BaCaZnBi2 (Cmc21) was studied in PBEsol, where its volume per atom equals 32.1 Å^3/atom.
C₁₂H₁₀CuN₁₂ (P1̄) was studied in PET-OMat-S+D3(BJ) (machine-learned potential), where its volume per atom equals 10.9 Å^3/atom. As measured, C12H10CuN12 (P-1) has a volume of 10.92 Å³/atom (293 K, diffraction).
Within PBEsol, NiCuAl₂ (Imm2) (+3% biaxial strain in the (001) plane) is found to have a volume per atom of 13.1 Å^3/atom.
Fe₇Pd₉ (I4/mmm) (+0.5% biaxial strain in the (110) plane) was studied in SevenNet-l3i5 (machine-learned potential) (remark: not the ground state; doubtful: it relaxed to a cell whose proportions differ from the given one's by over 8%), where its volume per atom equals 14.2 Å^3/atom.